Computed values

According to PBEsol, the (100) surface of MnP-type NiSi (No. 62) (10.3 Å film) (remark: doubtful: it includes the strain energy of another functional's geometry) has a surface energy of 2.4 J/m2.
According to r2SCAN, an ultrathin sheet of GaTaTe4 (No. 10) (1 layer) (remark: doubtful: it includes the strain energy of another functional's geometry) has a formation energy of -0.2 eV/atom.
According to PBEsol, Mn2O7V2 (No. 12) has a lattice constant a of 6.242 Å, a lattice constant b of 8.629 Å and a lattice constant c of 5.009 Å. Measurements on it find a = 6.713, b = 8.725, c = 4.969 Å (beta, monoclinic, diffraction, on the paper's own axes).
According to PBE, Ta4CuPt3Al8 (Immm) has a density of 10.44 g/cm³, a mean distance to the nearest neighbour of 2.788 Å, a lattice constant a of 5.663 Å, a lattice constant b of 7.895 Å, a lattice constant c of 11.30 Å and a mean distance from Cu to its 12 nearest neighbours of 2.807 Å.
According to HSE03, the (11-20) surface of CSSc2 (No. 156) (5.7 Å film) has an electron affinity of 2.2 eV.
At the PBEsol level, Bi8K3Rb (No. 115) shows a volume of 35 Å³/atom.
According to PBE, an As_{i}^{0} center in As2CdO6 (No. 162) (27-atom cell, from the pure elements) has a formation energy of 4.2 eV.
According to r2SCAN, a V_{Si}^{0} center (site 1 of 7) in Si7Sn3 (No. 8) (30-atom cell, Sn-rich) (remark: doubtful) has a formation energy of 2.0 eV.
According to PET-OMat-S (machine-learned potential), the (010) surface of TaNb3AsP3 (Cm) (5.0 Å film) has a surface energy of 2.4 J/m2.
At the LDA level, the (110) surface of AlCoNiRu (No. 216) (8.1 Å film) (remark: doubtful: it includes the strain energy of another functional's geometry) shows a surface energy of 2.5 J/m2.
According to HSE06@PBE, an ultrathin sheet of Ge4S2SeTe (No. 6) (1 layer) (remark: doubtful) has an ionization energy of 4.2 eV.
According to PBEsol, GeSiTiZr (No. 11) has a formation energy of -0.8 eV/atom.
According to rev-vdW-DF2, C substituting for N (site 1 of 2) in BN (P-6m2) (1 in 18) has a largest spin moment on one atom of 0.270 μB.
According to PBEsol, the (110) surface of Cs2F6Pd (No. 225) (9.5 Å film) has a surface energy of 0.1 J/m2.
At the rev-vdW-DF2 level, a V_{Ti}^{0} center (site 2 of 5) in GeSi3Ti4 (No. 10) (32-atom cell, from the pure elements) (remark: doubtful: it includes the strain energy of another functional's geometry) shows a formation energy of 1.5 eV.
According to PBEsol, GaTi2 (No. 194) has a lattice constant a of 4.479 Å, a lattice constant c of 5.395 Å, a density of 5.863 g/cm³, a mean distance to the nearest neighbour of 2.623 Å and a shortest distance between two atoms of 2.586 Å. In the lab, GaTi2 (P63/mmc) shows a = 4.51, c = 5.5 Å (Ni2In type, approximate composition, X-ray diffraction).
According to optB88-vdW, a Mn_{Cu} center in fcc Cu (1 in 27) (remark: doubtful: it includes the strain energy of another functional's geometry) has a substitution energy of 0.5 eV.
At the PBE level, Al2BaCaGa6 (No. 21) shows a volume of 22 Å³/atom.
According to PBE, the (11-20) surface of Cs2GeCS (P-6m2) (7.1 Å film) (remark: doubtful: it includes the strain energy of another functional's geometry) has a surface energy of -0.6 J/m2.
At the PBEsol level, HfTa2C3 (P-3m1) shows a formation energy of -0.8 eV/atom.
According to r2SCAN+D4, an ultrathin sheet of Bi3SbTe6 (No. 8) (3 layers) (remark: doubtful) has an electron affinity of 4.5 eV.
According to PBE, an O_{i}^{0} center in cubic Laves phase Fe2Hf (24-atom cell, Hf-rich) (remark: doubtful) has a formation energy of -1.3 eV.
According to PBE, HfLi2MoO6 (No. 5) has a lattice constant a of 5.099 Å, a lattice constant b of 9.806 Å, a lattice constant c of 5.127 Å, a density of 5.069 g/cm³, a mean distance to the nearest neighbour of 1.969 Å and a mean distance from Mo to its 6 nearest neighbours of 1.939 Å.
At the PBEsol level, a V_{N}^{0} center in willemite-II N4Si3 (28-atom cell) shows a mean outward shift of the defect site's first shell of neighbours of -0.068 Å and a largest shift of a host atom of 0.079 Å.
According to PW91, the (11-20) surface of hexagonal MoP (11.2 Å film) (remark: doubtful: it includes the strain energy of another functional's geometry) has a surface energy of 2.4 J/m2.
According to PBE, Pb substituting for Ni in 1T-NiTe2 (P-3m1) (1 in 9) has a density of states within about 0.4 eV of the Fermi level of 0.575 states/eV per atom.
According to LDA (VWN), the (100) surface of ZrSnTe (P4/nmm) (10.3 Å film) has a density of states within about 0.2 eV of the Fermi level of 0.453 states/eV per atom.
According to PBE, the (010) surface of CdO2Pb (No. 11) (8.0 Å film) has an ionization energy of 5.1 eV.
At the LDA level, a V_{As}^{0} center (next to 3 Al and 1 Ga) in AlAs2Ga5N4 (No. 156) (36-atom cell, from the pure elements) (remark: doubtful: it includes the strain energy of another functional's geometry) shows a formation energy of -0.2 eV.
According to r2SCAN, a Cd_{Ga} center in CuAu-I ordered As2GaIn (No. 115) (1 in 8) (remark: doubtful) has a substitution energy of 0.9 eV.
According to LDA, the (100) surface of AlGa (No. 39) (18.3 Å film) has a surface energy of 0.9 J/m2.
At the PBEsol level, the (0001) surface of α-Ti (9.3 Å film) shows a work function of 4.5 eV. In the lab, it shows a work function of 4.45 eV ((0001) face).